DFT results

GW (G0W0@r2SCAN) gives SrAg₂S₂ in P3̄m1 a computed band gap of 1.86 eV.
DFT-r2SCAN gives rock-salt CdO (biaxially strained by -0.75% in the (110) plane) an energy relative to the unstrained cell of 0.986 meV/atom and a mean in-plane stress, positive in tension of -1.626 GPa.
vdW-DF2 predicts that CaV₂O₆ in C2/m has a volume of 15.0 Å³ per atom.
DFT-r2SCAN gives TaTe4 in P4/mcc a bulk modulus of 38 GPa.
PET-OMat-S (machine-learned potential) gives TaNb2C2 in P4/mbm an elastic Debye temperature of 473.4 K.
DFT-r2SCAN predicts that CdSiN₂ in R3̄m has a density of 4.494 g/cm³, a mean distance to the nearest neighbour of 1.797 Å, a lattice constant a of 3.594 Å, a lattice constant c of 16.70 Å and a mean distance from the Si site to its 2 nearest neighbours of 1.599 Å.
DFT-PBEsol predicts that In₃GaP₃Sb in Pm has an elastic Debye temperature of 274.8 K.
PBEsol+U predicts that CuSn₂GaO₄ in C2/m (under uniaxial strain of +3% in the [001] direction, other dimensions fixed) has a computed smallest direct gap of 1.521 eV.
PET-MAD-S 1.6 (machine-learned potential) gives AlInPBi in Pmm2 a lowest optical phonon at the zone centre (negative if imaginary) of 55.12 cm⁻¹.
DFT-PBEsol gives MgFeO₂ in I4₁/amd a bulk modulus of 171 GPa.
DFT (LDA) predicts that ZrCoNiZn in F4̄3m (+1% uniaxial strain parallel to [111]) has a density of states within about 0.2 eV of the Fermi level of 0.811 states/eV per atom, a mean Fermi velocity of 3.184 10⁵ m/s, an energy relative to the unstrained cell of 0.715 meV/atom and a uniaxial stress, positive in tension of 1.810 GPa.
DFT-r2SCAN gives Ga₂Al₃P₃As₂ in Imm2 (at the lattice parameters of Ga₂Al₃P₃Sb₂) a mean distance to the nearest neighbour of 2.464 Å and a mean distance from the As site to its 4 nearest neighbours of 2.524 Å.
DFT-PBEsol predicts that Ga₅In₃N₈ in P3m1 has a formation energy of -0.29 eV per atom.
DFT-PBEsol gives Ni₂AuCu in Cmmm a formation energy of 0.11 eV per atom.
DD-PBE0 predicts that Mg₂SeTe in P4/mmm ([100], [001] shear strain component = +2.25%) has a computed smallest direct gap of 1.547 eV.
PET-MAD-S 1.6 (machine-learned potential) predicts that YLuV₂Se₈ in I4̄ (+1.5% (001) biaxial strain, out-of-plane dimension fixed) (remark: without LO-TO splitting) has a highest zone-center phonon of 333 cm⁻¹.
HISS gives Mg₂ZnCu₂O₅ in Imm2 (at the lattice parameters of Mg₂ZnCd₂O₅) (remark: doubtful) a computed band gap of 2.96 eV.
DFT-PBEsol gives MgS in P42/mnm (-2% biaxial strain in the (110) plane) (remark: without LO-TO splitting) a highest zone-center phonon of 382 cm⁻¹. Measurements on unstrained MgS (Fm-3m) find a highest zone-centre phonon of 240 cm⁻¹ (infrared spectroscopy).
DFT-PBEsol predicts that Ca₂NiP in Amm2 has a phonon-limited resistivity at 300 K of 75.1 μΩ cm.
optB88-vdW gives Cs2NaCaF6 in Fm-3m (at 6 GPa) a lowest optical phonon at the zone centre (negative if imaginary) of 50.38 cm⁻¹.
PBEsol+D3(BJ) predicts that Li₈SF₆ in R3̄ (remark: doubtful: it includes the strain energy of another functional's geometry) has a formation energy of -2.57 eV per atom.
DFT (LDA) predicts that Hf₂Ge in I4/mcm (+0.5% uniaxial strain parallel to [110]) has a volume of 18.4 Å³ per atom.
r2SCAN+rVV10 gives VIr₂Zn in P4/mmm a computed band gap of 0.00 eV.
HSE06@PBE gives gamma-Mg₂GeO₄ (at 3 GPa) a computed band gap of 5.27 eV. In experiments on Mg2GeO4 (spinel, Fd-3m), the optical gap is 5.1 eV (film, spectroscopic ellipsometry).